DFT results

| Formula | Symmetry | experiment | Method | Remark | Result |
|---|---|---|---|---|---|
| h-yttrium manganite | P6_3cm, #185 | ordered moment = 3.3 μB (for Mn, 10 K, neutron powder diffraction) | DFT-PBEsol | - | μ_spin(Mn) 3.00 Bohr magnetons |
| alpha-manganese(II) sulfide | - | ordered moment = 5 μB (α, for Mn, 4.2 K) | vdW-DF-cx | - | μ_spin(Mn) 3.28 Bohr magnetons |
| spessartine (Mn3Al2Si3O12) | - | - | r²SCAN+U | - | μ_spin(Mn) 4.36 Bohr magnetons |
| B1 manganese(II) oxide | - | ordered moment = 5 μB (for Mn, neutron diffraction) | DFT-r2SCAN | - | μ_spin(Mn) 4.17 Bohr magnetons |
| CsMnBr3 (cesium manganese bromide) | P6_3/mmc, #194 | ordered moment = 3.3 μB (for Mn, neutron diffraction) | rVV10 | - | μ_spin(Mn) 4.34 Bohr magnetons |
| L12 Mn3Ir | Pm-3m | ordered moment = 2.6 μB (L12 (AuCu3 type), for Mn) | r²SCAN+rVV10 | - | μ_spin(Mn) 3.69 Bohr magnetons |
| BaMnF4 | Cmc21 | ordered moment = 4.8 μB (for Mn, neutron diffraction) | DFT-r2SCAN | - | μ_spin(Mn) 4.18 Bohr magnetons |
| CdI2-type manganese iodide | - | ordered moment = 4.6 μB (CdI2 type, for Mn, helimagnetic phase) | revTPSS | it relaxed far from the starting structure | μ_spin(Mn) 4.45 Bohr magnetons |
| pyrite-type manganese diselenide | Pa-3, #205 | ordered moment = 5 μB (cubic, for Mn, 4.2 K) | HSE06+D3 | D3 may have made this false | μ_spin(Mn) 4.42 Bohr magnetons |
| LiMnPO4 | Pnma | ordered moment = 4.29 μB (olivine, for Mn) | revPBE+D3 | D3 may have made this false | μ_spin(Mn) 4.11 Bohr magnetons |
| manganocolumbite (manganese niobate) | - | - | r²SCAN+rVV10 | - | μ_spin(Mn) 4.09 Bohr magnetons |
| Heusler Mn2VAl | Fm-3m, #225 | ordered moment = 1.5 μB (L21, for Mn, 298 K, neutron powder diffraction), ordered moment = 0.9 μB (for V, by neutron diffraction) | optB86b-vdW | - | μ_spin(Mn) 1.33 Bohr magnetons; μ_spin(V) 0.68 Bohr magnetons |
| Cu2Sb-type dimanganese antimonide | - | ordered moment = 3.9 μB (Cu2Sb type, for Mn, Mn2 site, antiparallel to Mn1) | r²SCAN+D3 | D3 may have made this false | μ_spin(Mn) 4.25 Bohr magnetons |
| cubic perovskite thallium manganese chloride | - | TlMnCl3 (phase not stated): ordered moment = 4.7 μB (for Mn, 4.2 K, neutron diffraction) | MS2 | - | μ_spin(Mn) 4.34 Bohr magnetons |
| NaMnF3 (sodium manganese trifluoride) | Pnma, #62 | - | r²SCAN+rVV10 | - | μ_spin(Mn) 4.21 Bohr magnetons |
| La4Cu6MnS10 | P-1, #2 | - | B3LYP | - | μ_spin(Mn) 4.43 Bohr magnetons |
| BaMn2As2 | I4/mmm | ordered moment = 3.88 μB (tetragonal ThCr2Si2-type, for Mn, 10 K, neutron powder diffraction) | revPBE | - | μ_spin(Mn) 3.54 Bohr magnetons |
| calcite-type manganese carbonate | - | ordered moment = 5 μB (calcite, for Mn) | MS2 | - | μ_spin(Mn) 4.23 Bohr magnetons |
| MnPd | Pm-3m | MnPd (CuAuI type, P4/mmm): ordered moment = 4.4 μB (for Mn, 298 K, neutron diffraction) | DFT-r2SCAN | - | μ_spin(Mn) 4.12 Bohr magnetons |
| orthopyroxene-type manganese metagermanate | - | ordered moment = 4.37 μB (orthorhombic, for Mn, 1.1 K, Mn I site) | RPBE | - | μ_spin(Mn) 4.13 Bohr magnetons |
| BaMnO3 (barium manganite) | P6_3mc, #186 | BaMnO3 (hexagonal, P63/mmc): ordered moment = 3 μB (for Mn, 1.8 K) | r²SCANh | - | μ_spin(Mn) 2.49 Bohr magnetons |
| hexagonal MnPtGa | - | - | BLYP | - | μ_spin(Mn) 3.72 Bohr magnetons |
| Bi2MnTe4 (manganese bismuth telluride) | R-3m, #166 | ordered moment = 4.04 μB (for Mn, 10 K, neutron powder diffraction) | DFT-r2SCAN | - | μ_spin(Mn) 4.50 Bohr magnetons |
| Mn2O3 (manganese sesquioxide) | Pbca, #61 | ordered moment = 3.3 μB (for Mn, 2 K, neutron powder diffraction) | revPBE | - | μ_spin(Mn) 3.22 Bohr magnetons |